* Cu8Al3 (space group C2/m): r²SCAN+rVV10 net magnetic moment μ 0.00 μ_B/atom
* CsHg5Cl11 (space group C2/m): r²SCAN+rVV10 K0 16 GPa
* DyPd5Ga (space group P4/mmm): r2SCAN meta-GGA (remark: 4f moments left out) net magnetic moment μ 0.00 μ_B/atom
* Mo3Ni (space group Pm-3n), (221) surface, no spin: r2SCAN meta-GGA work function φ 4.13 eV
* Zr6Si2O15 (space group Cm): r2SCAN meta-GGA density 5.45 g/cc, E_compound − E_competing phases 118 meV per atom, E_coh 7.16 eV per atom
* α-tellurium(IV) oxide (space group P4_12_12), spin polarization neglected: r²SCAN+U volume per atom 15.1 Å³ per atom; vs experiment: TeO2 (P41212): volume = 14.70 Å³/atom (diffraction)
* Fe3Ni2 (space group P4/mmm), V(Ni)⁰ defect: r2SCAN meta-GGA change in net spin moment caused by a single vacancy -0.19 μ_B
* SrCo12O19 (space group P63/mmc): r2SCAN meta-GGA formation energy -1.46 eV per atom
* Au2TeS (space group Cm), start: r²SCAN: G₀W₀@r²SCAN minimum over k of Ec(k) − Ev(k) in r2SCAN-based G0W0 1.63 eV, Eg,dir − Eg (G0W0 on r2SCAN) 1.17 eV
* Nd4Zr3TiO14 (space group R-3m): an optimally tuned hybrid (PBE-based) (remark: 4f levels left out) theoretical energy difference ΔEg between the smallest direct and fundamental band gaps using the optimally tuned (OT) hybrid 0.00 eV, tuned short-range exact-exchange admixture 23.6 %, Wannier function spread (tuning orbital) 1.27 Å²
* Sr3CaS4 (010) surface (space group Cmmm): r2SCAN meta-GGA specific surface energy 0.46 J/m²
* ErPt5 (space group P6/mmm): r2SCAN meta-GGA (remark: 4f moments left out) net magnetic moment μ 0.00 μ_B/atom
* spinel ZnSc2S4: an optimally tuned hybrid with spin-orbit coupling theoretical band gap 1.97 eV; vs experiment: band gap = 2.1 eV (spinel)
* Ga4SnS7 (010) surface (space group Pc): r²SCAN+rVV10 semilocal EA 3.35 eV, ionization energy (IE) calculated with a semilocal XC functional 6.10 eV
* ScGa(BO3)2 (space group R-3): r2SCAN meta-GGA high-frequency relative permittivity 3.57, min. optical phonon freq. (Γ point) 211 cm⁻¹, highest Γ-point phonon frequency including LO–TO splitting 1402 cm⁻¹
* α-dysprosium sesquisulfide, start: r²SCAN: G₀W₀@r²SCAN (remark: 4f levels left out) minimum over k of Ec(k) − Ev(k) in r2SCAN-based G0W0 1.72 eV, Eg,dir − Eg (G0W0 on r2SCAN) 0.00 eV; vs experiment: band gap = 1.77 eV (orthorhombic)
* quadruple perovskite NaMn7O12 (110) surface (space group Im-3): r2SCAN meta-GGA specific surface energy 1.21 J/m²
* Fe2AlSi (space group Pm-3m): r2SCAN meta-GGA K0 235 GPa
* B2C18O4F12 (space group P2_1/c), H(i) defect: the study of a defect (r²SCAN+rVV10, against HSE06's band edges) ΔEf of the defect at midgap under optimal growth conditions for its formation 1.64 eV
* ζ′-Ag2Ga: MS2 formation energy -0.09 eV per atom
* Ce2CdSb4 (space group P-4m2): r²SCAN+rVV10 net magnetic moment μ 0.00 μ_B/atom
* TiPdGe (space group Pnma): OFR2 formation energy -0.73 eV per atom
* Ba8HfW16O51(TeO3)7 (space group Cm): HSE06 hybrid DFT theoretical band gap in the presence of spin-orbit coupling 4.03 eV
* MoAlB MAB phase: r2SCAN meta-GGA shear modulus G 155 GPa, Young modulus 378 GPa; vs experiment: shear modulus = 151.2 GPa (layered orthorhombic MoAlB, ceramic, 300 K, resonant ultrasound spectroscopy), Young's modulus = 372.9 GPa (layered orthorhombic MoAlB, ceramic, 300 K, resonant ultrasound spectroscopy)
* GdHBrF (space group R-3m): an estimate of Ce³⁺'s light (PBEsol ΔSCF and a learned potential's force constants, scaled to measurement) estimated Ce³⁺ 5d–4f photoluminescence (PL) energy 3.79 eV
* HfVGe (space group P4/nmm): r²SCAN+rVV10 volume per atom 16.3 Å³ per atom
* SrP2 (space group P2_1/c): G0W0 with spin-orbit coupling theoretical band gap 1.73 eV; vs experiment: band gap = 1.3 eV (UV-vis spectroscopy)
* BaCaGa4O8 (space group Imm2): r²SCAN+rVV10 density 5.04 g/cc, E_compound − E_competing phases -2 meV per atom, E_coh 5.33 eV per atom
* PtAu2Sn4 (space group C2/m): r²SCAN+rVV10 shear modulus G 33 GPa, Young modulus 89 GPa
* Tb3Cu2Ge4 (space group C2/m): RPBE RPBE-calculated ΔE_ads(H) − ΔE_ads(OH) 0.82 eV
* ZrAuIn (space group F-43m): r2SCAN meta-GGA volume per atom 23.0 Å³ per atom
* SnTe5 (space group P2/m): r²SCAN+rVV10 elongation of the equilibrium morphology 1.05, Wulff shape flatness 1.21, area fraction of the dominant facet family in the Wulff shape 23 %, Wulff-averaged surface energy 0.298 J/m², formation energy at a particle size of 5 nm 0.022 eV per atom, Wulff crystal sphericity 0.93